Q: What does r2SCAN+rVV10, from the optical spectrum give for Hf3C2O (C2/m, No. 12)?
A: The plasma energy of the free electrons is 4.69 eV.

Q: What does r2SCAN+rVV10, Reuss's bound at 300 K give for Ge8Te7S (R3m, No. 160)?
A: The Reuss bulk modulus at 300 K by r2SCAN is 32.4 GPa.

Task: estimate the r2SCAN's bands fitted to HSE06's (without spin-orbit coupling) result for Ag2Ga2TeS3 (C2, No. 5) (temperature: 600, bands: hse06, carriers: holes, doping: 19).
Answer: band gap of the bands used, in HSE06 1.92 eV

Q: What does r2SCAN give for NiTiF6 (R-3, No. 148)?
A: The formation energy is -3.17 eV per atom.

Task: estimate the r2SCAN+rVV10 result for the Zr2Ga3(120) surface (Fdd2, No. 43).
Answer: surface energy 1.88 J/m²

Q: What does r2SCAN give for Ti2InN (P63/mmc, No. 194)?
A: The width of the hyperbolic range of photon energy is 0.00 eV, the chroma C* is 5, the lightness L* is 79, the redness a* is -4, the yellowness b* is 4 and the least plasma energy over polarisations is 3.36 eV.

Q: What does r2SCAN give for Ti3NbN4 (Pm-3m, No. 221)?
A: The formation energy is -1.74 eV per atom.

Task: estimate the r2SCAN result for DyMoB4 (Pbam).
Answer: formation energy -0.69 eV per atom

Task: estimate the r2SCAN result for 4H-ZnS (P63mc).
Answer: lattice thermal conductivity along a at 300 K by the Boltzmann equation in r2SCAN 31.35 W/(m K), lattice thermal conductivity along b at 300 K by the Boltzmann equation in r2SCAN 31.35 W/(m K), lattice thermal conductivity along c at 300 K by the Boltzmann equation in r2SCAN 30.11 W/(m K), free path beyond which half of the heat is carried at 300 K by the Boltzmann equation in r2SCAN 330.7 nm, mean lattice thermal conductivity with one isotope of each element at 300 K by the Boltzmann equation in r2SCAN 33.55 W/(m K) and share of the heat-carrying phonons' scattering that is by four-phonon collisions at 300 K by the Boltzmann equation in r2SCAN 18.0 %
In the lab, ZnS (F-43m) shows a thermal conductivity of 27 W/(m K) (m-ZnS grade). In the lab, ZnS (wurtzite, P63mc) shows a thermal conductivity of 27 W/(m K) (in the basal plane).

Q: What does r2SCAN+rVV10 give for Ga4SiSb2Te (I-42m, No. 121)?
A: The shear modulus is 35 GPa and the Young's modulus is 87 GPa.

Task: estimate the r2SCAN result for SrMg2Pd (Cmcm, No. 63).
Answer: formation energy -0.45 eV per atom

Task: estimate the Boltzmann equation in r2SCAN+rVV10 result for In4Sb3P (P-43m, No. 215).
Answer: share of the lattice thermal conductivity that is tunnelling between modes at 300 K by the Boltzmann equation in r2SCAN 1.21 %, ratio of the best direction's lattice thermal conductivity to the worst's at 300 K by the Boltzmann equation in r2SCAN 1.00, lattice thermal conductivity in its worst direction at 300 K by the Boltzmann equation in r2SCAN 10.31 W/(m K), mean width of the phonons, as a share of their frequency, at 300 K by the Boltzmann equation in r2SCAN 1.07 % and mean lattice thermal conductivity in r2SCAN with dispersion forces at 300 K 10.31 W/(m K)

Task: estimate the AMSET without the carriers' screening of phonons (r2SCAN's bands fitted to HSE06's, with spin-orbit coupling) result for Sr5As3Cl (P63/mcm, No. 193).
Answer: mobility of holes at 600 K by AMSET 32 cm²/(V s), peak power factor with holes at 600 K by AMSET 2.4 μW/(cm K²), Seebeck coefficient with 10¹⁹ holes per cm³ at 600 K by AMSET 208 μV/K, peak figure of merit with holes at 600 K for an assumed lattice 0.13, mobility of holes at 600 K by AMSET along the second-best axis 17 cm²/(V s) and rate at which polar phonons scatter holes in the pure crystal at 600 K 241.2 per ps

Task: estimate the r2SCAN result for CaLaCu4 (Immm).
Answer: calculated band gap 0.00 eV

Q: What does the Bethe-Salpeter equation (on r2SCAN's bands) give for Sr2MgH6 (P-3m1, No. 164)?
A: The binding energy of the lowest singlet exciton by the Bethe-Salpeter equation is 0.310 eV, the best-polarised oscillator strength of the first bright exciton is 9.2 per nm³, the total oscillator strength of the first bright exciton is 3.08 per nm³, the separation of the lowest singlet from the first that isn't dark is 162 meV and the height of the first bright exciton above the lowest singlet is 162 meV.

Q: What does Boltzmann equation in r2SCAN, with Be's mass set to 65.4 give for CuBe2GaSe4 (I-42m, No. 121) (temperature: 300, mass of: Be, mass: 65.4)?
A: The share of the lattice thermal conductivity that is tunnelling between modes at 300 K by the Boltzmann equation in r2SCAN, with one element's mass changed is 1.17 %, the share of the heat-carrying phonons' scattering that is by four-phonon collisions at 300 K by the Boltzmann equation in r2SCAN, with one element's mass changed is 9.3 %, the free path beyond which half of the heat is carried at 300 K by the Boltzmann equation in r2SCAN, with one element's mass changed is 115.6 nm, the lattice thermal conductivity along a at 300 K by the Boltzmann equation in r2SCAN, with one element's mass changed is 13.42 W/(m K), the lattice thermal conductivity along b at 300 K by the Boltzmann equation in r2SCAN, with one element's mass changed is 13.42 W/(m K) and the lattice thermal conductivity along c at 300 K by the Boltzmann equation in r2SCAN, with one element's mass changed is 12.44 W/(m K).

Q: What does r2SCAN's bands fitted to HSE06's (with spin-orbit coupling) give for LiCuAl2Te4 (I-4, No. 82)?
A: The band gap of the bands used, in HSE06 with spin-orbit coupling is 2.42 eV.

Q: What does HSE06, of the electrons alone, at long wavelengths give for Al2Ge2O7 (C2/c, No. 15)?
A: The birefringence is 0.022 and the refractive index is 1.691.

Q: What does GW (G0W0@r2SCAN) give for Zr2N2S (P63/mmc) (start: r²SCAN)?
A: The calculated band gap is 1.51 eV.
When Zr2N2S (P63/mmc) is measured, the optical gap is 2.9 eV (film, nanostructure, 99 nm, ellipsometry).

Task: estimate the r2SCAN result for Y3SbSe2 (Immm, No. 71).
Answer: volume 25.9 Å³ per atom

Task: estimate the r2SCAN result for Ba3SeO6 (R-3, No. 148).
Answer: formation energy -2.23 eV per atom

Task: estimate the HSE06 result for GaAl3O6 (P-1).
Answer: electronic permittivity 3.09, lowest optical vibration at Γ 146 cm⁻¹ and highest vibration at Γ, with the longitudinal shift 915 cm⁻¹

Q: What does r2SCAN give for the (11-23) surface of AlB2-type MnB2 (P6/mmm)?
A: The work function is 4.70 eV.
As measured, MnB2 (P6/mmm) has a work function of 4.14 eV (thermionic constant term, thermionic emission).

Task: estimate the r2SCAN result for barium magnesium fluoride (Cmc21, No. 36).
Answer: volume 14.5 Å³ per atom
Measurements on it find a volume of 14.44 Å³/atom (100 K, diffraction).